Co3RuNi4Si4 (P-1) | r²SCAN | formation energy from the elements -0.4 eV atom⁻¹
antimony triiodide (C2/m) | r2SCAN+rVV10 | volume per atom 41 A^3/atom; vs expt.: SbI3 (R-3): volume = 42.20 Å³/atom (diffraction)
hexagonal delafossite ScCuO₂, +0.75% uniaxial strain along [0001] | GLLB-SC (remark: doubtful) | hole effective mass (harmonic mean over directions) 5.127 m_e
C15 LaFe₂ | mBEEF | magnetic moment 1.4 μB per atom
CaLi₂Ga (Fm3̄m) | r²SCAN | electronic density of states near the Fermi level (within about 0.2 eV) 0.662 states/eV per atom | mean Fermi velocity ⟨vF⟩ 3.896 10⁵ m/s | G_Hill 14.88 GPa | Hill-averaged Young's modulus 38.55 GPa | ν (Hill average) 0.295 | polycrystalline longitudinal elastic wave velocity vl 4.439 km/s
VTiNbS₆ (Cm), -2.25% uniaxial strain along [010] | rev-vdW-DF2 | lattice parameter a 17.12 Å | cell length b 3.204 Å | c lattice constant 6.241 Å | volumetric mass density 3.906 g/cm3 | average distance from each atom to its closest neighbor 2.406 Å | minimum first-shell distance around Ti 2.399 Å
Eu₂Zn₇Al (P4̄m2), +2% uniaxial strain along [110] | HSE06 | calculated band gap 0.0 eV
NpAsS (P4/nmm), +1.5% biaxial strain in the (001) plane, other dimensions held | r²SCAN | magnetic moment 1.3 μB per atom
Ga₂SiSe (I4̄2d) | HSE06 | calculated band gap 1.8 eV
monoclinic Ga2S3 (Cc), +1.12% shear strain between [001] and [010] | HSE06 | effective mass of electrons 0.28 m_e
Sc₅IrIn₄ (P4/mmm) | MACE-MPA-0 (machine-learned potential) | G_Hill 35.97 GPa | Hill-averaged Young's modulus 92.29 GPa | stiffness matrix element C11 111.5 GPa | stiffness matrix element C12 38.12 GPa | stiffness matrix element C13 62.10 GPa | stiffness matrix element C33 89.65 GPa
LaY3Ge2Mo2O16 (C2), +3% biaxial strain in the (010) plane | SOGGA11-X | calculated smallest direct gap 5.812 eV